DFT results

formula, space group, measured, method, remark, result
orthorhombic YCo6, "Pnnm, no. 58", -, r2SCAN meta-GGA, -, volume 13.4 Å³/atom
rock-salt PbTe, "Fm-3m, no. 225", "smallest direct gap 0.32 eV (rocksalt, 300 K)", DFT (PBE), -, calculated least direct gap 0.83 eV
Rb2Te, P63/m, -, r2SCAN+rVV10, -, volume 52.2 Å³/atom
monoclinic K7AsTe2, "C2/m, no. 12", -, DFT (PBE), -, net magnetic moment 0.00 μB/atom
hexagonal Mn3Fe3SiP2, "P-6, no. 174", -, r2SCAN meta-GGA, -, formation energy -0.49 eV/atom
monoclinic K3TlO3, "C2/m, no. 12", -, an optimally tuned hybrid with spin-orbit coupling, -, calculated band gap 3.59 eV
KTaF6, P-31c, -, r2SCAN meta-GGA, -, net magnetic moment 0.00 μB/atom
Tm3Ag7In2, P-3m1, -, DFT (PBE), -, shear modulus 16.2 GPa; Young's modulus 46 GPa
orthorhombic Nb5AuBeAl, "Fmmm, no. 69", -, r2SCAN meta-GGA, -, net magnetic moment 0.00 μB/atom
triclinic H4POCl, "P1, no. 1", -, r2SCAN+D4, -, formation energy -0.59 eV/atom
Ni5Sb, C2/m, -, r2SCAN meta-GGA, -, volume 11.9 Å³/atom
hexagonal Zr3Ti3CoZn2, "P-62m, no. 189", -, DFT (PBE), -, density 6.26 g/cm³; energy above competing phases 26 meV/atom; cohesive energy 4.83 eV/atom; states at Fermi level 1.42 per eV per atom
Cu3AsSe4, Pmn21, -, r2SCAN meta-GGA, -, net magnetic moment 0.00 μB/atom
Cs2CuO2, Ibam, Cs2CuO2 (I4/mmm): volume 23.03 Å³/atom (diffraction), r2SCAN+rVV10, -, volume 22.5 Å³/atom
rhombohedral LiAgFe4O8, "R3m, no. 160", -, r2SCAN meta-GGA, -, formation energy -1.38 eV/atom
orthorhombic CsFeF5, "Immm, no. 71", -, r2SCAN+U, -, density 4.03 g/cm³; energy above competing phases 2 meV/atom
hexagonal Rb3OI, "P6_3/mmc, no. 194", -, DFT (PBE), -, formation energy -1.20 eV/atom
orthorhombic K2CuO3, "Immm, no. 71", -, r2SCAN meta-GGA, the magnetic order is undecided, largest atomic moment 0.38 μB; magnetisation 0.12 T; lead of parallel spins over the best other order 0.0 meV per magnetic atom
orthorhombic Fe4AlSi5, "Pmma, no. 51", -, r2SCAN+rVV10, -, density 5.57 g/cm³; energy above competing phases 25 meV/atom; cohesive energy 5.03 eV/atom; states at Fermi level 0.17 per eV per atom
rhombohedral Fe3Ni3Ge2, "R3m, no. 160", -, r2SCAN meta-GGA, -, bulk modulus 187 GPa
trigonal Si4P3H7, "P31m, no. 157", -, r2SCAN meta-GGA, -, volume 21.7 Å³/atom
rhombohedral Li5Pd6Pb6, "R-3, no. 148", -, r2SCAN meta-GGA, -, net magnetic moment 0.00 μB/atom
GeAs2Te4, R-3m, -, DFT (PBE), -, formation energy -0.02 eV/atom
rhombohedral LiTaF6, "R-3, no. 148", -, r2SCAN+rVV10, -, net magnetic moment 0.00 μB/atom